crystal & symmetry & method & atomic volume [Å³ per atom] & lab value \\
\hline
cubic Li$_{2}$CdCl$_{4}$ & #227 & PBE+D3 & 21.6 & - \\
monoclinic LaTaO$_{4}$ & #13 & PBEsol & 13.6 & LaTaO4 (Cmc21): volume 13.70 Å³/atom (diffraction) \\
GeSi2O6 & C222 & PBEsol & 14.9 & - \\
Co2SiO4 & Fd-3m & MACE-MPA-0 (machine-learned potential) & 10.0 & Co2SiO4 (Pnma): volume 10.56 Å³/atom (diffraction) \\
hexagonal RbNaBeF$_{4}$ & #173 & PBEsol & 16.3 & - \\
monoclinic GaAl$_{5}$As$_{2}$P$_{4}$ & #6 & PET-OMAD-S (machine-learned potential) & 21.2 & - \\
K2TeO3 & P-3 & MACE-MPA-0 (machine-learned potential) & 21.1 & volume 20.11 Å³/atom (diffraction) \\
rhombohedral VCo$_{2}$Ni & #166 & SevenNet-0 (machine-learned potential) & 10.9 & - \\
orthorhombic Ti$_{2}$NbCN$_{2}$ & #71 & PBE & 10.2 & - \\
Ga5AlN6 & Cm & PBEsol & 11.2 & - \\
monoclinic Ga$_{2}$Te$_{2}$Se & #9 & PBE & 31.5 & - \\
ferroelectric LiTaO3 & R3c & MACE-MPA-0+D3(BJ) (machine-learned potential) & 10.6 & volume 10.56 Å³/atom (diffraction) \\
L21 TiCo$_{2}$Sn & - & PBE & 14.1 & volume 13.96 Å³/atom (diffraction) \\
orthorhombic PtSi & - & PBE & 15.4 & volume 14.79 Å³/atom (diffraction) \\
Na2PdC2 & P-3m1 & PET-OMat-S+D3(BJ) (machine-learned potential) & 17.6 & - \\
monoclinic Mg$_{4}$ZnCdO$_{6}$ & #8 & SevenNet-l3i5 (machine-learned potential) & 13.0 & - \\
triclinic Mg$_{4}$Si$_{3}$GeN$_{8}$ & #1 & SevenNet-l3i5+D3(BJ) (machine-learned potential) & 10.9 & - \\
NbAl & Cmmm & PBEsol & 16.4 & - \\
orthorhombic In$_{3}$P$_{2}$Sb & #44 & PET-MAD-S 1.6+D3(BJ) (machine-learned potential) & 28.0 & - \\
monoclinic ZrTaN$_{2}$ & #12 & PBEsol & 11.1 & - \\
orthorhombic HfZrO$_{4}$ & #50 & PBE & 11.4 & - \\
1T-VTe$_{2}$ & #164 & PBE+D3(BJ) & 23.3 & VTe2 (C2/m): volume 24.47 Å³/atom (diffraction) \\
orthorhombic Hg$_{4}$Cd$_{4}$Se$_{4}$TeS$_{3}$ & #44 & MACE-MPA-0+D3(BJ) (machine-learned potential) & 28.6 & - \\
MoV4Si3 & I4/mcm & r2SCAN & 13.3 & - \\